We ran MACE-MPA-0 (machine-learned potential) on MoGePt (space group I4mm) (remark: doubtful: it relaxed to a cell whose proportions differ from the given one's by over 8%) and found that its elastic constant C11 is 193.0 GPa, its elastic constant C12 is 155.8 GPa, its elastic constant C13 is 144.7 GPa, its elastic constant C33 is 189.1 GPa and its elastic constant C44 is -27.56 GPa. When tetragonal C1 O2 Si2 (space group I4̄m2, #119) is calculated with PBE+D3(BJ), the elastic constant C11 is 413.2 GPa, the elastic constant C12 is -21.37 GPa, the elastic constant C13 is 24.93 GPa and the elastic constant C33 is 47.32 GPa. We ran GFN1-xTB (tight binding) on cubic Sn (space group Pm3̄m, #221) and found that its elastic constant C11 is 263.0 GPa, its elastic constant C12 is 3.88 GPa and its elastic constant C44 is -2.50 GPa. When tetragonal Cd1 O2 Sn1 (space group P4mm, #99) is calculated with PET-OMat-S (machine-learned potential) (remark: doubtful: the cell is unstable against strain in DFT), the elastic constant C11 is 40.04 GPa, the elastic constant C12 is 35.50 GPa, the elastic constant C13 is 0.69 GPa, the elastic constant C33 is 9.21 GPa and the elastic constant C44 is -21.37 GPa. When tetragonal Al2 O2 Se1 (space group I4/mmm, #139) is calculated with SevenNet-0 (machine-learned potential) (remark: doubtful: the cell is unstable against strain in DFT), the elastic constant C11 is 221.2 GPa, the elastic constant C12 is 106.9 GPa, the elastic constant C13 is 21.30 GPa, the elastic constant C33 is 221.3 GPa and the elastic constant C44 is -40.77 GPa. When rhombohedral Li2 Nb1 S6 Ta1 (space group R3, #146) is calculated with GGA-PBE (remark: doubtful: the cell is unstable against strain in DFT), the elastic constant C11 is 81.85 GPa, the elastic constant C12 is 33.60 GPa, the elastic constant C13 is 30.04 GPa, the elastic constant C33 is 84.26 GPa and the elastic constant C44 is -7.05 GPa. We ran optB88-vdW on cubic Co1 V2 (space group Fm3̄m, #225) (remark: doubtful: the cell is unstable against strain in DFT) and found that its elastic constant C11 is 236.2 GPa, its elastic constant C12 is 166.4 GPa and its elastic constant C44 is -10.29 GPa. We ran PET-OMAD-S (machine-learned potential) on cubic Mg3 P1 (space group Pm3̄m, #221) and found that its elastic constant C11 is 43.78 GPa, its elastic constant C12 is 43.61 GPa and its elastic constant C44 is 20.10 GPa. We ran PET-OMat-S+D3(BJ) (machine-learned potential) on rhombohedral Br1 Hg2 N1 (space group R3m, #160) and found that its elastic constant C11 is 60.11 GPa, its elastic constant C12 is 52.81 GPa, its elastic constant C13 is 13.50 GPa, its elastic constant C33 is 56.87 GPa and its elastic constant C44 is -1.47 GPa. We ran MACE-MPA-0 (machine-learned potential) on rhombohedral Cd1 Ge1 Se1 Te1 (space group R3m, #160) and found that its elastic constant C11 is 36.27 GPa, its elastic constant C12 is 21.91 GPa, its elastic constant C13 is -0.86 GPa, its elastic constant C33 is 24.52 GPa and its elastic constant C44 is -20.32 GPa. We ran rigid-ion Morse (force field) on rhombohedral O4 Si1 Zr1 (space group R3̄m, #166) (remark: doubtful: the cell is unstable against strain in DFT) and found that its elastic constant C11 is 318.9 GPa, its elastic constant C12 is 217.0 GPa, its elastic constant C13 is 259.7 GPa, its elastic constant C33 is 441.7 GPa and its elastic constant C44 is 251.3 GPa. We ran rev-vdW-DF2 on cuprite-type Ag₂O and found that its elastic constant C11 is 80.59 GPa, its elastic constant C12 is 78.60 GPa and its elastic constant C44 is -0.87 GPa. When tetragonal Ge1 Pd1 W1 (space group P4/nmm, #129) is calculated with PET-OMAD-S (machine-learned potential), the elastic constant C11 is 216.8 GPa, the elastic constant C12 is 200.6 GPa, the elastic constant C13 is 127.9 GPa, the elastic constant C33 is 340.2 GPa and the elastic constant C44 is -37.24 GPa. When Cu2NiAg (space group F-43m) is calculated with GGA-PBE (remark: doubtful: the cell is unstable against strain in DFT), the elastic constant C11 is 123.8 GPa, the elastic constant C12 is 141.1 GPa and the elastic constant C44 is 75.03 GPa. We ran MACE-MPA-0 (machine-learned potential) on cubic Ag2 Bi1 Co1 (space group Fm3̄m, #225) and found that its elastic constant C11 is 49.98 GPa, its elastic constant C12 is 82.72 GPa and its elastic constant C44 is 9.54 GPa. We ran GGA-PBEsol on trigonal Cs2 F3 Na1 (space group P3̄m1, #164) and found that its elastic constant C11 is 35.75 GPa, its elastic constant C12 is 26.24 GPa, its elastic constant C13 is 21.29 GPa, its elastic constant C33 is 48.37 GPa and its elastic constant C44 is 16.97 GPa. When tetragonal O6 Pb2 Sn1 Ti1 (space group P4mm, #99) is calculated with MACE-MPA-0 (machine-learned potential), the elastic constant C11 is 223.3 GPa, the elastic constant C12 is 62.78 GPa, the elastic constant C13 is 67.89 GPa, the elastic constant C33 is 70.46 GPa and the elastic constant C44 is -41.89 GPa. We ran r²SCAN on tetragonal Al2 Mo1 (space group I4/mmm, #139) (remark: doubtful: the cell is unstable against strain in DFT) and found that its elastic constant C11 is 112.9 GPa, its elastic constant C12 is 223.8 GPa, its elastic constant C13 is 114.6 GPa, its elastic constant C33 is 229.7 GPa and its elastic constant C44 is 85.33 GPa. We ran PET-OMAD-S (machine-learned potential) on InCu (space group P4/mmm) and found that its elastic constant C11 is 97.23 GPa, its elastic constant C12 is 81.60 GPa, its elastic constant C13 is 71.43 GPa, its elastic constant C33 is 105.6 GPa and its elastic constant C44 is -5.28 GPa. When trigonal La1 O3 Y1 (space group P3m1, #156) is calculated with MACE-MPA-0 (machine-learned potential), the elastic constant C11 is 186.0 GPa, the elastic constant C12 is 132.7 GPa, the elastic constant C13 is 80.81 GPa, the elastic constant C33 is 138.8 GPa and the elastic constant C44 is 62.37 GPa. When trigonal As1 B1 Ga1 Sb1 (space group P3m1, #156) is calculated with GGA-PBEsol (remark: doubtful: the cell is unstable against strain in DFT), the elastic constant C11 is 128.1 GPa, the elastic constant C12 is 61.35 GPa, the elastic constant C13 is 39.73 GPa, the elastic constant C33 is 101.6 GPa and the elastic constant C44 is -17.16 GPa. When rhombohedral Li1 Nb1 S3 (space group R3c, #161) is calculated with GGA-PBE (remark: doubtful: the cell is unstable against strain in DFT), the elastic constant C11 is 78.73 GPa, the elastic constant C12 is 30.61 GPa, the elastic constant C13 is 28.77 GPa, the elastic constant C33 is 77.54 GPa and the elastic constant C44 is -2.92 GPa. We ran PET-OMat-S (machine-learned potential) on hexagonal ordered Ru₂Ge₀.₅Si₀.₅ (space group P6̄m2, #187) and found that its elastic constant C11 is 185.1 GPa, its elastic constant C12 is 336.5 GPa, its elastic constant C13 is 184.1 GPa, its elastic constant C33 is 317.9 GPa and its elastic constant C44 is 23.77 GPa. When TaNbCl8 (space group P422) is calculated with PET-OMat-S (machine-learned potential), the elastic constant C11 is 5.87 GPa, the elastic constant C12 is -1.05 GPa, the elastic constant C13 is 0.61 GPa, the elastic constant C33 is 117.2 GPa and the elastic constant C44 is 0.53 GPa. When PbZnSSe (space group R3m) is calculated with MACE-MPA-0 (machine-learned potential), the elastic constant C11 is 51.60 GPa, the elastic constant C12 is 27.07 GPa, the elastic constant C13 is 22.03 GPa, the elastic constant C33 is 57.38 GPa and the elastic constant C44 is -7.94 GPa. We ran CHGNet 0.3.0+D3(BJ) (machine-learned potential) on zinc-blende GaSb and found that its elastic constant C11 is 43.92 GPa, its elastic constant C12 is 45.08 GPa and its elastic constant C44 is -8.22 GPa. Experiment gives it a C11 of 88.39 GPa (298 K, ultrasonic wave velocities), a C12 of 40.4 GPa (single crystal, 298 K, adiabatic) and a C44 of 43.3 GPa (zincblende, single crystal). We ran PBE+D3(BJ) on rhombohedral Ga1 Sb1 Se2 Te1 (space group R3m, #160) (remark: doubtful: the cell is unstable against strain in DFT) and found that its elastic constant C11 is 70.26 GPa, its elastic constant C12 is 44.85 GPa, its elastic constant C13 is 26.96 GPa, its elastic constant C33 is 43.10 GPa and its elastic constant C44 is -2.06 GPa. We ran GGA-PBEsol on cubic Al (space group Im3̄m, #229) (remark: doubtful: the cell is unstable against strain in DFT) and found that its elastic constant C11 is 49.68 GPa, its elastic constant C12 is 86.14 GPa and its elastic constant C44 is 46.03 GPa. When tetragonal Al1 La1 S3 (space group I4̄m2, #119) is calculated with GGA-PBEsol, the elastic constant C11 is 134.6 GPa, the elastic constant C12 is 58.55 GPa, the elastic constant C13 is 35.06 GPa, the elastic constant C33 is 124.3 GPa and the elastic constant C44 is -4.29 GPa. When trigonal Cd1 Pb1 Se1 Te1 (space group P3m1, #156) is calculated with MACE-MPA-0 (machine-learned potential), the elastic constant C11 is 36.39 GPa, the elastic constant C12 is 19.47 GPa, the elastic constant C13 is 19.58 GPa, the elastic constant C33 is 45.69 GPa and the elastic constant C44 is -0.07 GPa. We ran GGA-PBEsol on cubic Ag2 Mn1 Si1 (space group Fm3̄m, #225) (remark: doubtful: the cell is unstable against strain in DFT) and found that its elastic constant C11 is 105.8 GPa, its elastic constant C12 is 121.3 GPa and its elastic constant C44 is 57.66 GPa. We ran PET-MAD-S 1.6+D3(BJ) (machine-learned potential) on rhombohedral Ag1 F1 Lu1 N1 (space group R3m, #160) and found that its elastic constant C11 is 194.4 GPa, its elastic constant C12 is 68.03 GPa, its elastic constant C13 is 45.37 GPa, its elastic constant C33 is 74.44 GPa and its elastic constant C44 is -3.62 GPa.